Simulation summary

Crystal & Symmetry & System & Functional & Remark & Result & measured \\
\hline
tantalum tungsten molybdenum selenide TaWMo$_2$Se$_8$ & Pmm2, orthorhombic & point defect $\mathrm{I_{Se}}$ (next to 1 Mo and 2 W), substituted fraction x = 1/16 & rev-vdW-DF2 & doubtful: the average over energy may be far from the value at the Fermi level itself, and can even change the other way & near-Fermi-level density of states (DOS, window half-width ≈ 0.4 eV) 0.324 states/eV per atom & - \\
potassium titanium fluoride K$_2$TiF$_6$ & P-3m1, trigonal & (10-10) surface plane, film thickness 4.9 Å & SevenNet-0 (machine-learned potential) & - & surface energy per unit area 0.23 J/m2 & - \\
HfTi3O8 & P-4m2 & Nb substituting for Ti (site 2 of 2), 16.7% Nb & vdW-DF-C09 & doubtful & net spin magnetic moment per cell 0.001 Bohr magnetons; highest spin magnetic moment among all atomic sites 0.001 Bohr magnetons & - \\
copper selenide CuSe$_2$ & Pnnm, orthorhombic & (100) surface plane, film thickness 12.7 Å & revPBE & - & vacuum work function 4.79 eV & - \\
(010) ordered In$_{0.8}$Al$_{0.2}$P$_{0.6}$As$_{0.4}$ surface & Cm, monoclinic & film thickness 6.2 Å & GGA-PBEsol & - & surface energy per unit area 0.73 J/m2 & - \\
(100) ordered Hf$_{0.5}$Ti$_{0.5}$O$_2$ surface & P-42$_1$m, tetragonal & film thickness 4.7 Å & GGA-PBE & doubtful: it includes the strain energy of another functional's geometry & surface energy per unit area 0.83 J/m2 & - \\
(010) ordered Sn$_{0.5}$Si$_{0.5}$O$_2$ surface & Cmmm, orthorhombic & film thickness 12.9 Å & HSE06@PBE & - & VBM depth below vacuum 8.59 eV & - \\
(100) O2 Si1 surface & I4$_1$/amd, tetragonal & film thickness 5.3 Å & GLLB-SC & - & calculated smallest direct gap 7.946 eV & bulk O2 Si1 (P42/mnm): optical gap = 8.75 eV (single crystal, 290 K, optical absorption threshold) \\
I1 P1 Zn2 & - & sheet & GLLB-SC & - & calculated bandgap energy 2.31 eV & - \\
Cl1 F5 Li6 & P2/m, monoclinic & point defect $\mathrm{O_{F}}$ (site 2 of 3), substituted fraction x = 1/10 & revPBE & - & highest spin magnetic moment among all atomic sites 0.408 Bohr magnetons & - \\
aluminum gallium arsenide Al$_5$GaAs$_6$ & P31m, trigonal & (10-10) surface plane, film thickness 18.2 Å & GGA-PBEsol & - & EA 3.99 eV & - \\
Ge1 Si1 Ta1 & P3$_2$12, trigonal & - & GGA-PBEsol & - & near-Fermi-level density of states (DOS, window half-width ≈ 0.2 eV) 0.356 states/eV per atom & - \\
ordered Zr$_{0.5}$Ti$_{0.5}$S$_3$ & Pm, monoclinic & - & PBE+D3(BJ) & - & ρ$_{calc}$ 3.612 g/cm3; mean NN distance 2.295 Å; lattice parameter along the a axis 4.998 Å; b 3.495 Å; c-axis lattice parameter 8.788 Å; cell angle beta (conventional cell) 96.97 degrees & - \\
LaLi$_4$Rb & P6/mmm & - & AM05 & - & calculated bandgap energy 0.00 eV & - \\
Ta-Mo-Co compound Ta$_2$MoCo & Fm-3m, cubic & (110) surface plane, film thickness 4.4 Å & GGA-PBE & doubtful: it includes the strain energy of another functional's geometry & surface energy per unit area 2.61 J/m2 & - \\
palladium selenide Pd$_4$Se & P-42$_1$c, tetragonal & (001) surface plane, film thickness 11.3 Å & GGA-PBE & doubtful: it includes the strain energy of another functional's geometry & surface energy per unit area 1.06 J/m2 & - \\